{"formula": "tetragonal strontium metatantalate", "sg": "P4/mmm", "xc": "PBEsol", "Δn (n_e − n_o)": -0.015}
{"formula": "L12 Ni3Sn", "xc": "vdW-DF3-opt1", "V/N [Å³/atom]": 13, "expt.": "volume = 13.03 Å³/atom (diffraction)"}
{"formula": "galena (lead monosulfide)", "sg": "Fm-3m", "case": "shear strain of +3% between the [110] and [001] directions", "xc": "rev-vdW-DF2", "lowest optical phonon frequency at Γ (imaginary shown as negative) [cm^-1]": 36.33}
{"formula": "trigonal TaMoS3Te", "sg": "P3m1", "xc": "r2SCAN+SOC", "remark": "doubtful: a missing or small moment may come from starting with too little spin, or none", "net magnetization [μB per atom]": 0.0}
{"formula": "tetragonal potassium azide", "case": "uniaxial [100] strain of -3%, laterally clamped", "xc": "r2SCAN", "static k value": 5, "expt.": "unstrained KN3 (I4/mcm): static permittivity = 6.9"}
{"formula": "cubic MgHfNiZn", "sg": "F-43m", "xc": "PET-OMat-S (machine-learned potential)", "remark": "without LO-TO splitting", "ω_max(Γ) [cm^-1]": 272}
{"formula": "triclinic MnCr2Se4", "sg": "P-1", "xc": "r2SCAN", "remark": "doubtful", "formation energy [eV atom⁻¹]": -0.9}
{"formula": "orthorhombic Sc2HfN", "sg": "Immm", "xc": "r2SCAN", "V/N [Å³/atom]": 18}
{"formula": "monoclinic Hf5Te", "sg": "C2/m", "xc": "PBEsol", "lowest optical phonon frequency at Γ (imaginary shown as negative) [cm^-1]": 62.73}
{"formula": "cubic Hf2IrPd", "sg": "Fm-3m", "case": "constrained to the Hf2MnPd lattice", "xc": "PBEsol", "lowest optical phonon frequency at Γ (imaginary shown as negative) [cm^-1]": 91.94}
{"formula": "cubic Ba2RhTaO6", "sg": "Fm-3m", "xc": "PET-MAD-S 1.6 (machine-learned potential)", "isotropic aggregate V_P [km s⁻¹]": 6.079, "transverse elastic wave velocity in the polycrystal [km s⁻¹]": 3.525, "Θ_D (elastic) [K]": 492.0}
{"formula": "rhombohedral Sc3Ga2N5", "sg": "R-3m", "xc": "HSE06", "calculated band gap [eV]": 2.0}